r2SCAN predicts that HgZn3Se4 [Amm2] has a volume of 24.3 Å³/atom.
r²SCAN+SOC gives La3Tl3S3Te2Se [Cm] a hole mass (harmonic mean over directions) of 0.458 m_e and an energy of mixing from LaTlSSe and LaTlSTe in the R3m structure of 1.251 meV/atom.
PET-OMAD-S (machine-learned potential) predicts that HfTiS4 [Imma] has a bulk modulus of 46 GPa.
r2SCAN predicts that TaFeCoPb [F-43m] has an energy of formation of 0.28 eV/atom.
r2SCAN predicts that RbHS [P21/m] (remark: without LO-TO splitting) has a top optical phonon of 2657 cm-1.
r2SCAN gives HfScZn2 [Fm-3m] (fixed HfTiZn2 cell) a mean distance to the nearest neighbour of 2.776 Å and a mean distance from the Sc site to its 8 nearest neighbours of 2.776 Å.
SevenNet-l3i5 (machine-learned potential) predicts that HfTaMoRu [P4mm] has a volume of 17.1 Å³/atom.
r2SCAN gives Y3AlN4 [R3m] an energy of formation of -1.47 eV/atom.
HSE06 gives NbCoPb [F-43m] a lowest optical phonon at the zone centre (negative if imaginary) of 185.0 cm⁻¹.
r2SCAN predicts that ordered chalcopyrite ZnSnP2 (biaxially strained by +2.4% in the (100) plane) has a lattice constant c of 11.60 Å, a density of 4.414 g/cm³, a mean distance to the nearest neighbour of 2.437 Å, a shortest distance from Sn to its first shell of neighbours of 2.539 Å, a longest distance from Sn to its first shell of neighbours of 2.541 Å and a strain normal to the (100) plane of -2.359 %. Experimentally, unstrained ZnSnP2 (I-42d) has a = 5.65, c = 11.3 Å. Experimentally, unstrained ZnSnP2 (chalcopyrite, I-42d) has a density of 4.527 g/cm³ (X-ray).
WC predicts that Re2S2TeSe [Imm2] has an energy of formation of -0.46 eV/atom.
PBEsol+DMFT gives Ba2NbSnO6 [P4/mmm] a computed band gap of 0.00 eV.
HISS gives RuCu8 [I4/mmm] (external pressure of 12 GPa) a volume of 11.3 Å³/atom.
GW (G₀W₀@r²SCAN) gives InAl4As4Sb [Imm2] a computed smallest direct gap of 1.818 eV.
HSE06 predicts that Nb2VAu2 [I4/mmm] (remark: without LO-TO splitting) has a top optical phonon of 290 cm-1.
HISS predicts that Ag2CdSiSeTe3 [Cm] (biaxially strained by -3.6% in the (100) plane) has a lowest optical phonon at the zone centre (negative if imaginary) of 29.88 cm⁻¹.